Calculated properties

* BaPd2Sn [C2/m]: HSE06 density of states within about 0.4 eV of the Fermi level 0.500 states/eV per atom
* RuPtAl2 [P4/mmm]: PBEsol lattice constant a 4.169 Å, lattice constant c 3.113 Å, density 10.74 g/cm³, mean distance to the nearest neighbour 2.602 Å
* ZrVAg [P4/nmm], at 5 GPa: SCAN density of states within about 0.2 eV of the Fermi level 0.769 states/eV per atom
* orthorhombic cadmium diphosphide, uniaxial [010] strain of -1.5%: GW (G0W0 from PBE) calculated smallest direct gap 2.384 eV [expt.: unstrained CdP2 (P43212): band gap = 2.02 eV (single crystal, 293 K)]